First-principles data

compound & symmetry & case & method & result & expt. \\
\hline
Mn-Sn compound Mn$_{3}$Sn & #194 & FM & PBE & largest on-site spin moment 1.743 Bohr magnetons & Mn3Sn (P63/mmc): ordered moment 3 μB (for Mn, by neutron diffraction) \\
PtTe2 & P-3m1 & -2% biaxial strain in the (10-10) plane & rev-vdW-DF2 & D(E) averaged from about 0.2 eV below to about 0.2 eV above E$_{F}$ 0.432 states/eV per atom; strain energy 6.747 meV per atom; average in-plane stress (σ$_{xx}$ + σ$_{yy}$)/2 (tensile > 0) -2.180 GPa & - \\